ZrSiS in P4/nmm by BEEF-vdW -> volume 17.2 Å³/atom; vs observed: volume 16.95 Å³/atom (diffraction)
magnesite (CMgO₃) by DFT-PBE -> lattice parameter along the a axis 4.687 angstrom, unit-cell parameter c 15.228 angstrom; vs observed: a = 4.635, c = 15.034 Å (calcite type, 300 K, hexagonal setting, energy-dispersive powder XRD)
FeSi-type CrSi by hybrid DFT (HSE06) -> volume 12.7 Å³/atom; vs observed: volume 12.33 Å³/atom (diffraction)
L12 Pt₃Sc by SCAN -> volume 15.3 Å³/atom; vs observed: volume 15.45 Å³/atom (diffraction)
BiErPd in F4̄3m, No. 216 by AM05 -> lattice parameter along the a axis 6.584 angstrom; vs observed: a = 6.595 Å (300 K, powder X-ray diffraction)
zinc-blende GaP in F-43m by DFT (r2SCAN) -> formation energy per atom -0.52 eV per atom; vs observed: formation enthalpy -102 kJ/mol (cubic)
Dy₃Ga₅O₁₂ in Ia3̄d, No. 230 by HSE06+D3 (remark: 4f levels left out) -> calculated direct band gap 5.45 eV
hcp Ru in P6₃/mmc, No. 194 by LAK -> G (polycrystalline average) 183 GPa, E (polycrystalline average) 455 GPa, orientation-averaged Poisson's ratio 0.241, single-crystal elastic constant C11 531 GPa, single-crystal elastic constant C12 170 GPa, single-crystal elastic constant C13 158 GPa; vs observed: shear modulus 173 GPa (hcp, 298 K, annealed), Young's modulus 410 GPa (293 K), Poisson's ratio 0.25 (hcp, 298 K, annealed), C11 562.6 GPa (hcp), C12 187.8 GPa (hcp, single crystal, 298 K), C13 168 GPa (hexagonal, single crystal, 298 K)